According to r²SCAN, Ti4Si3Ge (Fmmm) has an a of 7.282 Å, a lattice parameter b of 7.599 Å and a unit-cell edge length c of 8.556 Å.
At the r²SCAN level, Mn substituting for Si (site 5 of 5) in SiGe (P1) (1 in 15) shows an a of 3.938 Å, a lattice parameter b of 5.530 Å, a unit-cell edge length c of 10.39 Å, a doped-site bond distance d_avg, averaged over the 4 nearest neighbours of 2.447 Å and a relative change in volume per atom of 0.647 %.
At the PBE level, MnZn5O6 (P3m1) shows an a of 3.299 Å and a unit-cell edge length c of 15.96 Å.
According to PBEsol, Ru substituting for Fe (next to 8 Fe) in Fe9Co7 (Pm-3m) (11.1% Ru) has an a of 5.642 Å, a doped-site bond distance d_avg, averaged over the 8 nearest neighbours of 2.480 Å and a relative change in volume per atom of 2.155 %.
At the PBEsol level, ZnAl2Se4 (I-4) shows an a of 5.516 Å, a unit-cell edge length c of 10.83 Å, a crystallographic density Dx of 4.387 g/cm³, an average distance from each atom to its closest neighbor of 2.412 Å and a mean separation ⟨d⟩ between aluminum and its 4 closest neighbors of 2.405 Å. In the lab, it shows a = 5.49, c = 10.8 Å (defect chalcopyrite, 298 K) and a density of 4.37 g/cm³ (chalcopyrite type).
According to PBEsol, In6P5Sb (P1) has an a of 4.230 Å, a lattice parameter b of 8.479 Å and a unit-cell edge length c of 9.447 Å.
At the r²SCAN level, RbO3Br (R3m) shows an a of 6.204 Å, a unit-cell edge length c of 8.091 Å, a crystallographic density Dx of 3.942 g/cm³, an average distance from each atom to its closest neighbor of 1.944 Å and a smallest interatomic separation of 1.664 Å. In the lab, RbO3Br (R3m) shows a = 6.218, c = 8.099 Å.
At the PBE level, CaGa4 (C2/m) shows an a of 6.221 Å, a lattice parameter b of 6.183 Å, a unit-cell edge length c of 6.169 Å, a crystallographic density Dx of 5.112 g/cm³, an average distance from each atom to its closest neighbor of 2.693 Å and a conventional-cell β of 119.2 °.
According to LDA, a sheet of GeSb2SeTe3 has an a of 4.112 Å and a vertical height h between the lowest and highest atoms of 10.59 Å.
According to PBE, a W-for-Ta substitution (WTa) in ordered Ta0.5Nb0.5Co3 (P4/mmm) (1 in 4) has an a of 3.627 Å, a unit-cell edge length c of 7.247 Å, a doped-site bond distance d_avg, averaged over the 12 nearest neighbours of 2.538 Å and a relative change in volume per atom of -0.434 %.
According to PBEsol, a C-for-N substitution (CN) (next to 3 In and 3 Sc) in YSc2InN4 (R-3m) (25% C) has an a of 3.288 Å, a unit-cell edge length c of 32.37 Å, a doped-site bond distance d_avg, averaged over the 6 nearest neighbours of 2.349 Å and a relative change in volume per atom of 2.824 %.
According to PBEsol, NbO (Pm-3m) has an a of 4.192 Å, a crystallographic density Dx of 7.364 g/cm³, an average distance from each atom to its closest neighbor of 2.096 Å and a mean separation ⟨d⟩ between niobium and its 4 closest neighbors of 2.096 Å. In experiments on it, a = 4.21 Å (vacancy-ordered rocksalt (Nb3O3)) and the density is 7.3 g/cm³ (X-ray).